First-principles data

Hf₃S₃Se₂Te, neutral Te-on-S antisite (TeS) in a sheet, calculated in a cell of 36 atoms / hybrid DFT (HSE06) (remark: doubtful) / electron affinity 4.8 eV
ordered SrZr₀.₅Ti₀.₅O₃ in No. 225 / LAK / ΔHf -3.6 eV/atom
Lu2Si2O7 in C2/m, Bi substituting for Si, 1 in 8 / MVS / total spin magnetic moment of the cell 1.01 Bohr magnetons / maximum local spin moment 0.276 Bohr magnetons
ordered In₀.₇₅Al₀.₂₅As in No. 166, In-site Sn (SnIn) (site 2 of 2), 1 out of 12 / hybrid DFT (HSE06) / D(E) averaged from about 0.4 eV below to about 0.4 eV above EF 0.380 states/eV per atom
PuPt(001) surface in No. 63, thickness t = 4.2 Å / PBEsol+SOC / surface formation energy 1.5 J/m²
Ga2TeSe in C2/m, sheet, 2 layers / HSE06+D3(BJ) / calculated band gap 1.9 eV [expt.: GaTe0.5Se0.5 (alloy, monoclinic, C2/m): band gap = 1.8 eV (nanostructure, photoluminescence)]
In₇As₆Sb in No. 1 / DFT (r2SCAN) / cell length a 8.727 Å / lattice constant b 9.761 Å / length of lattice vector c 11.55 Å
Zr₅IrGa₂ in No. 139 / DFT (r2SCAN) / cell length a 4.891 Å / length of lattice vector c 12.82 Å / density 8.531 g/cm^3 / average nearest-neighbor distance ⟨dNN⟩ 2.897 Å / Zr–neighbour distance averaged over the 14 closest atoms 3.114 Å
Hf₃NbS₈ in No. 164, S-site P (PS) (site 3 of 4), 1 out of 24 / DFT (r2SCAN) (remark: doubtful: it includes the strain energy of another functional's geometry) / substitutional energy 3.0 eV
KAgCdSe₂ in No. 2 / hybrid DFT (HSE06) / calculated largest eigenvalue gap in the neighborhood of the Fermi level 2.495 eV / calculated energy gap between occupied and unoccupied states 2.495 eV
Ti₄MoCo₃(110) surface in No. 123, thickness t = 10.7 Å / DFT (PBEsol) / surface formation energy 2.2 J/m²
Cs₂KCrBr₆ in No. 225 / DFT (r2SCAN) / calculated band gap 2.2 eV